Computed values

According to rSCAN, CuInSi2O6 (C2/c, monoclinic) has a calculated minimum vertical band gap of 1.679 eV.
According to PBEsol, L10 TiGa (P4/mmm, tetragonal) (under biaxial strain of -1.2% in the (001) plane) (remark: doubtful) has a strain perpendicular to the (001) plane of 1.097 %.
At the revPBE level, Hf2ZrMoN4 (P3m1, trigonal) shows a calculated band gap of 0.00 eV.
According to PBE+D3(BJ), AlB3N4 (Pmm2) (at 2 GPa) has a first-shell Al bond distance (max.) of 1.696 Å and a volume change of -5.068 %.
According to PBEsol, CuGaO2 (R-3m, rhombohedral) (keeping the CuInO2 lattice) has a density of states N(E) averaged over approximately E_F ± 0.2 eV of 0.275 states/eV per atom and a mean Fermi speed of 1.196 10⁵ m/s.
At the PBEsol level, KMgScN2 (P-4m2, tetragonal) shows a C13 of 9.78 GPa, a C33 of 68.70 GPa, a C44 of 4.03 GPa and a Voigt-Reuss-Hill Poisson ratio ν_VRH of 0.300.
According to PBEsol, PtF2 (P42/mnm, tetragonal) has an atomic volume of 13.8 Å³ per atom.
As measured, BiSCl (Pnma) has a = 7.751, b = 3.995, c = 9.992 Å (diffraction, on the paper's own axes) and a density of 6.04 g/cm³ (298 K, X-ray). At the r2SCAN+D3(BJ) level, demicheleite-(Cl) (BiSCl) (Pnma) shows a lattice constant a of 7.808 Å, a b-axis length of 3.988 Å, a lattice parameter c of 9.921 Å, a density of 5.944 g/cm3, an avg. NN distance r_NN of 2.712 Å and a minimum first-shell distance around Cl of 2.908 Å.
According to PBE0@PBE, MgCdZn2O4 (P3m1, trigonal) (under biaxial strain of +0.75% in the (0001) plane) has a calculated minimum vertical band gap of 2.089 eV.
At the rev-vdW-DF2 level, RuO4 (C2/c) (+1.5% biaxial strain in the (100) plane, other dimensions held) (remark: doubtful) shows a direction-averaged hole mass m_h (harmonic mean) of 4.425 m_0.
At the PBEsol level, SrSc2NbO6 (R32, rhombohedral) shows a density of states N(E) averaged over approximately E_F ± 0.2 eV of 0.471 states/eV per atom.
According to PBE, ordered AlP0.5As0.5 (R3m, rhombohedral) (under biaxial strain of +2.4% in the (0001) plane) has an E_strain of 12.87 meV/atom and a mean in-plane stress σ_∥ (positive = tensile) of 3.721 GPa.
According to rev-vdW-DF2, Ge2Ga2Se5 (P-3m1) has a ΔH_f of -0.35 eV/atom.
At the PBE level, ZnAl (R-3m, rhombohedral) shows a ΔH_f of 0.02 eV/atom.
According to MACE-MPA-0 (machine-learned potential), InGaAlAs3 (P3m1, trigonal) has a bulk modulus B_0 of 62 GPa.
At the GFN1-xTB (tight binding) level, 413 MAX phase Ti4AlN3 (under biaxial strain of +1% in the (0001) plane) shows an E_strain of 2.374 meV/atom and a mean in-plane stress σ_∥ (positive = tensile) of 3.505 GPa.
At the HSE06@PBE level, CdZrO2Br2 (P4mm) (at 4 GPa) shows a calculated band gap of 2.86 eV.
According to PBEsol, Pb6SnS7 (R-3, rhombohedral) (-1% [11-20] uniaxial strain) has a calculated band gap of 0.00 eV.
According to r²SCAN, ordered Cd0.25Zn0.75Te (P3m1, trigonal) (under biaxial strain of -2.4% in the (0001) plane) has a conduction-band effective mass of 0.12 m_0.
According to CHGNet 0.3.0 (machine-learned potential), EuTiO3 (Pm-3m, cubic) (+2% [110] uniaxial strain) has an E_strain of 2.722 meV/atom and an axial stress under uniaxial loading (tensile positive) of 3.578 GPa.
At the PBEsol level, Zr2CN (P4/mmm, tetragonal) shows a C13 of 108.4 GPa, a C33 of 545.0 GPa, a C44 of 165.8 GPa, a Voigt-Reuss-Hill Poisson ratio ν_VRH of 0.207, a longitudinal wave speed c_L in a polycrystal of 8.419 km/s and a transverse elastic wave velocity in the polycrystal of 5.115 km/s.
According to MACE-MPA-0 (machine-learned potential), TiNb4VN6 (P3m1, trigonal) has a bulk modulus B_0 of 286 GPa.
According to PBE, SmV10Mo2 (Immm, orthorhombic) has a ΔH_f of 0.17 eV/atom.
At the PBE level, PbFeCO2 (P4/mmm, tetragonal) shows a density of 8.462 g/cm3, an avg. NN distance r_NN of 2.101 Å, a lattice constant a of 4.009 Å, a lattice parameter c of 3.749 Å and an average distance from the Pb site to its 12 nearest neighbors of 2.775 Å.